{"compound": "pyrite-type OsS2", "space_group": "Pa-3", "experiment": "volume 14.79 Å³/atom (diffraction)", "method": "r2SCAN+rVV10", "cell volume per atom [Å³/atom]": 14.8}
{"compound": "Th3BSe2", "space_group": "C2/m", "method": "r2SCAN+rVV10", "shear modulus of elasticity [GPa]": 51, "Young's modulus (Y) [GPa]": 130}
{"compound": "S8O", "space_group": "Pca2_1", "method": "r2SCAN meta-GGA", "ΔEf [eV/atom]": -0.12}
{"compound": "ilmenite NiTiO3", "space_group": "R-3", "experiment": "formation enthalpy -1202.4 kJ/mol, or -2.4924 eV/atom (298 K)", "method": "r2SCAN meta-GGA", "ΔEf [eV/atom]": -2.48}
{"compound": "(10-10)-oriented wurtzite MgSe surface", "space_group": "P6_3mc", "method": "r2SCAN meta-GGA", "r²SCAN adsorption energy E_ads of molecularly adsorbed H2 [eV]": -0.12}
{"compound": "HfGeAs", "space_group": "P4/nmm", "method": "r2SCAN meta-GGA", "magnetic moment [Bohr magnetons per atom]": 0.00}
{"compound": "Zn2NiSeO6", "space_group": "C2/c", "method": "r2SCAN+U", "calculated min. direct gap [eV]": 1.56}
{"compound": "CsCl-type ZrZn", "experiment": "volume 18.56 Å³/atom (diffraction)", "method": "r2SCAN meta-GGA", "cell volume per atom [Å³/atom]": 18.4}